* antifluorite Mg2Sn in Fm-3m, at 1 GPa: LDA+SOC DOS within ~0.2 eV of EF 0.097 states/eV per atom
* fcc cobalt: GGA-PBE DOS within ~0.2 eV of EF 1.144 states/eV per atom, ⟨vF⟩ 3.838 10⁵ m/s, spin polarization ratio near the Fermi energy -73.73 %, G_VRH 99.41 GPa, Hill-averaged Young's modulus 259.2 GPa, second-order elastic constant C11 298.8 GPa [expt.: Young's modulus 199.7 GPa (β (fcc), 298 K), C11 225 GPa (298 K); Co (P63/mmc): shear modulus 76.532 GPa]
* tetragonal AuInO in P4/mmm, #123: DFT-LDA DOS within ~0.2 eV of EF 0.334 states/eV per atom, ⟨vF⟩ 5.094 10⁵ m/s
* HfWN2 in P-6m2: GGA-PBEsol DOS within ~0.2 eV of EF 0.302 states/eV per atom, ⟨vF⟩ 2.840 10⁵ m/s